First-principles data

| Crystal | Space group | System | Method | Remark | Result | measured |
|---|---|---|---|---|---|---|
| CuAu-ordered GaAlN2 | P-4m2 | -2% biaxial strain in the (001) plane | DFT-PBE | without LO-TO splitting | highest phonon wavenumber at q = 0 (without LO–TO splitting) 697 1/cm | - |
| Sn2Si4CGe5 | Cm | at 4 GPa | DFT (r2SCAN) | - | mean atomic volume 20.5 Å^3/atom | - |
| L12 FeCu3 | Pm-3m | - | MACE-MPA-0 (machine-learned potential) | not the ground state | enthalpy of formation 0.19 eV per atom | - |
| Ca2PCl | P3m1 | - | DFT-PBEsol | - | electron effective mass 0.75 mₑ | - |
| Sr2HfSnO6 | Fm-3m | at 4 GPa | DFT (r2SCAN) | - | mean atomic volume 13.3 Å^3/atom | - |
| Ba2ZrSi2O8 | P4bm | - | MACE-MPA-0 (machine-learned potential) | without LO-TO splitting | highest phonon wavenumber at q = 0 (without LO–TO splitting) 1016 1/cm | - |
| Pb4FeTaO8 | Cmmm | - | DFT (r2SCAN) | - | highest spin moment of any atom 4.109 μ_B | - |
| InGa2AlSb4 | Cm | - | DFT (r2SCAN) | - | harmonic average of the effective mass of holes over crystal directions 0.096 mₑ | - |
| HgZn7SeTe7 | Pm | - | PET-OMat-S (machine-learned potential) | - | lowest Γ-point phonon frequency excluding acoustic modes (imaginary reported as negative) 18.67 1/cm | - |
| TiNiAl2 | I4/mmm | - | DFT-PBEsol | doubtful | mean atomic volume 13.7 Å^3/atom | - |
| ZrLi | P4/nmm | - | DFT-PBEsol | doubtful: it relaxed to a cell whose proportions differ from the given one's by over 8% | enthalpy of formation 0.09 eV per atom | - |
| Hf2N2O | C2/c | -2% biaxial strain in the (001) plane | DFT-PBEsol | - | theoretical direct band gap 2.041 eV | - |
| HfGeSi2O8 | Immm | - | MACE-MPA-0 (machine-learned potential) | - | mean atomic volume 9.5 Å^3/atom | - |
| LiAgMgTe2 | C2/m | - | PET-OMat-S (machine-learned potential) | - | lowest Γ-point phonon frequency excluding acoustic modes (imaginary reported as negative) -39.12 1/cm | - |
| Ba2HfPbO6 | P4/mmm | - | PET-MAD-S 1.6+D3(BJ) (machine-learned potential) | without LO-TO splitting | highest phonon wavenumber at q = 0 (without LO–TO splitting) 709 1/cm | - |
| TaVW2 | P2/m | - | DFT-PBE | - | mean atomic volume 15.9 Å^3/atom | - |
| BiCuSeO | P4/nmm | at 7.5 GPa | DFT (r2SCAN) | - | a-axis lattice constant 3.855 Å; length of lattice vector c 8.675 Å; crystallographic density Dx 9.466 g cm⁻³; average nearest-neighbor distance ⟨dNN⟩ 2.380 Å; distance from bismuth to the closest atom in its first coordination shell 2.300 Å; maximum distance from Bi to its first-shell neighbors 2.300 Å | BiCuSeO (P4/nmm) at ambient pressure: density 8.9 g/cm³ (298 K, theoretical density from cell); BiCuSeO (ZrCuSiAs-type tetragonal, P4/nmm) at ambient pressure: a = 3.926, c = 8.918 Å (ceramic, 300 K, XRD Rietveld refinement) |
| TiWO4 | I-4m2 | -2.25% biaxial strain in the (001) plane | DFT (r2SCAN) | - | electronic DOS in a window of about ±0.2 eV centered on the Fermi energy 0.249 states/eV per atom; strain energy 28.07 meV/atom; avg. in-plane stress (+ = tension) -19.51 GPa | - |
| Mn2PI | Cm | - | PBE+U | - | magnetic moment 0.00 μB/atom | - |
| NbWS2Se2 | Cm | - | rev-vdW-DF2 | - | theoretical energy band gap 0.00 eV | - |
| GaAlAsSb | R3m | - | PET-OMat-S (machine-learned potential) | - | lowest Γ-point phonon frequency excluding acoustic modes (imaginary reported as negative) 38.19 1/cm | - |
| TaMo3S6Se2 | Pm | - | BLYP | doubtful | electronic DOS in a window of about ±0.4 eV centered on the Fermi energy 0.258 states/eV per atom | - |
| half-Heusler YNiSb | - | - | DFT-PBE | - | mean atomic volume 21.5 Å^3/atom | volume 20.96 Å³/atom (diffraction) |
| Al2PSb | R3m | - | DFT-PBE | - | mean atomic volume 25.3 Å^3/atom | - |